Crystal  Space group  Theory  Remark  Calculated VBM–CBM gap [eV]  experiment
K₂AuAsS₄  P2₁/m, monoclinic  HSE06  -  1.8  -
ordered Ge₀.₇₅Si₀.₂₅O₂  P3₂21, trigonal  HSE06  -  5.9  -
DyCoSi  Pnma, orthorhombic  r2SCAN  4f levels left out  0.0  -
silver perrhenate scheelite  -  HSE06  -  4.2  -
monocalcium aluminate  P2₁/m, monoclinic  an optimally tuned hybrid  -  8.4  -
Mo₂GaB  P6₃/mmc, hexagonal  r2SCAN  -  0.0  -
β-gallium(II) sulfide  P6₃/mmc, hexagonal  HSE06  -  2.2  band gap 2.5 eV
Na6Hf2O7  P-1  HSE06  -  4.5  -
Y₈OsSi₇O₂₈  Cm, monoclinic  r2SCAN0  -  4.0  -
ScGaO₃  C2/m, monoclinic  r2SCAN  -  4.1  -
silver molybdate  Fd-3m, cubic  an optimally tuned hybrid with spin-orbit coupling  -  4.8  optical gap 3.38 eV (the highest of five samples, the lowest being 3.30 eV, at an unstated temperature, by diffuse reflectance, on a powder)
pyrochlore thulium stannate  -  HSE06  4f levels left out  4.5  -
TlBi₁₁In₂₀Se₄₈  F222, orthorhombic  HSEsol  -  1.3  -
AlTi₃N₂ MAX phase  -  r2SCAN  -  0.0  -
Y₈Sc₇CrO₂₄  P-1, triclinic  r2SCAN0  -  6.5  -
Mg4CdSe5  Cmc21  HSE06  -  3.2  -